Simulation summary

* AlSiS (space group No. 166): rev-vdW-DF2 unit cell dimension a 3.714 Å, cell length c 32.55 Å, crystal density 2.232 g/cc, average nearest-neighbour interatomic distance 2.342 Å
* Tl4BiSb3 (space group I4/mmm): rVV10 (remark: without LO-TO splitting) maximum zone-center phonon frequency (no LO-TO splitting) 83 1/cm
* TiO2(B) (space group C2/m), -0.5% uniaxial strain along [010]: r²SCAN unit cell dimension a 12.21 Å, b-axis lattice constant 3.715 Å, cell length c 6.569 Å, crystal density 3.724 g/cc, average nearest-neighbour interatomic distance 1.849 Å, d_min(O–first shell) 1.764 Å; vs experiment: TiO2 (C2/m): a = 12.179, b = 3.741, c = 6.525 Å (powder, diffraction, on the paper's own axes); unstrained TiO2 (TiO2(B), monoclinic, C2/m): density = 3.73 g/cm³
* SnPdS4 (space group No. 12): HSE06+D3(BJ) calculated band gap 1.12 eV
* MgZn2Te3 (space group C2221): r²SCAN formation energy from the elements -0.72 eV/atom
* GePb2Te3 (space group No. 164), under 4 GPa: HSE06 wavenumber of the lowest-lying optical phonon at the Brillouin zone centre (negative if imaginary) 31.57 1/cm
* In4ZnN4S (space group No. 160), (0001)-plane biaxial strain: +2%: PBEsol wavenumber of the lowest-lying optical phonon at the Brillouin zone centre (negative if imaginary) 43.69 1/cm
* Ag2Te (space group Cmcm): TASK calculated minimum direct energy gap 0.972 eV